Crystal, Symmetry, Theory, Result, experiment
Sr2GeP4, P-4c2, r²SCAN, formation energy -0.60 eV/atom, -
Rb2Pd7As4, R-3m, PBEsol, calculated Eg 0.00 eV, -
monoclinic NaAuCl2, C2/m, HSE06+D3, calculated Eg 4.39 eV, -
Ba2CoMnO6, P2/c, r2SCAN+U, max. atomic moment 2.53 Bohr magnetons; μ_0M_s 0.00 T; min(E_non-FM) − EFM -59 meV per magnetic atom, -
trigonal bismuth telluride bromide (BiTeBr), P3m1, r2SCAN+D3, volume per atom 35.2 Å3/atom, -
monoclinic MgNiCo2O4, C2/m, r2SCAN+U, calculated Eg 2.71 eV, -
CoPtF6, R-3, r²SCAN, volume per atom 12.3 Å3/atom, volume = 12.46 Å³/atom (diffraction)
TiVSb, P-3m1, PBE, max. atomic moment 1.58 Bohr magnetons; μ_0M_s 0.00 T; Fermi-level spin polarization magnitude 0.0 %; min(E_non-FM) − EFM -36 meV per magnetic atom, -